Calculated properties

| crystal | space group | case | method | remark | result | expt. |
|---|---|---|---|---|---|---|
| Y2CuTe | P21/m | Co substituting for Cu, 1 in 8 | DFT (PBEsol) | - | substitution energy 0.15 eV | - |
| AgGaSe2O8 | C2/m | S at the Se position, 1 out of 8 | hybrid DFT (HSE06) | - | theoretical width of the largest electronic gap close to E_F 3.334 eV; theoretical electronic gap between occupied and empty levels 3.334 eV | - |
| LaRh2P2 | P3221 | - | DFT (PBEsol) | - | electronic DOS in a window of about ±0.4 eV centered on the Fermi energy 0.584 states/eV per atom | - |
| BaPd3Ga4 | P4/mmm | - | DFT (r2SCAN) | - | electronic DOS in a window of about ±0.4 eV centered on the Fermi energy 0.423 states/eV per atom | - |
| Ga2BP2Sb | F222 | - | DFT (r2SCAN) | - | atomic volume 19.5 Å^3/atom | - |
| SrAs2Se3S | P1 | - | TM | - | enthalpy of mixing ΔH_mix from the P1 end members SrAs2S4 and SrAs2Se4 -10.91 meV atom⁻¹ | - |
| Sc3SnO | P4/mbm | (100) surface, 9.2 Å film | DFT (PBEsol) | - | vacuum work function 2.76 eV | - |
| ScTi2Co3 | P4/mmm | - | DFT (r2SCAN) | - | atomic volume 14.1 Å^3/atom | - |
| CaPtGe | P31m | neutral Pt vacancy (next to 3 Ca and 6 Ge), periodic cell with 27 atoms | TM | - | electronic DOS in a window of about ±0.4 eV centered on the Fermi energy 0.539 states/eV per atom | - |
| ZrCuGe | I4/mmm | - | DFT (r2SCAN) | - | electronic DOS in a window of about ±0.4 eV centered on the Fermi energy 0.331 states/eV per atom | - |
| eta-AuSn4 | Ccce | - | DFT (PBEsol) | - | electronic DOS in a window of about ±0.4 eV centered on the Fermi energy 0.431 states/eV per atom | - |
| Hf2CuSi4 | Cmcm | (001) surface, 3.6 Å film | DFT (PBEsol) | - | vacuum work function 4.52 eV | - |
| BaRh2Si2 | P21/c | - | DFT (r2SCAN) | - | unit cell dimension a 7.922 angstrom; b 6.718 angstrom; unit-cell edge length c 7.685 angstrom; crystal density 6.487 g cm⁻³; average nearest-neighbor distance ⟨d_NN⟩ 2.511 angstrom; angle β between the conventional lattice vectors a and c 91.36 ° | a = 7.926, b = 6.645, c = 7.679 Å (single crystal, single-crystal diffraction, on the paper's own axes) |
| InGa2As3 | C2 | (100) surface, 6.1 Å film | SG4 | doubtful: it includes the strain energy of another functional's geometry | surface formation energy 0.64 J m-2 | - |
| BaLaAl2Ge2 | P-3m1 | - | DFT (PBEsol) | - | formation energy per atom -0.60 eV/atom | - |
| ordered W0.5Mo0.5S0.5Te1.5 | P3m1 | Br at the S position (next to 3 Mo), 1 out of 6 | rVV10 | doubtful | total magnetization of the cell 0.387 Bohr magnetons; largest on-site spin moment 0.104 Bohr magnetons | - |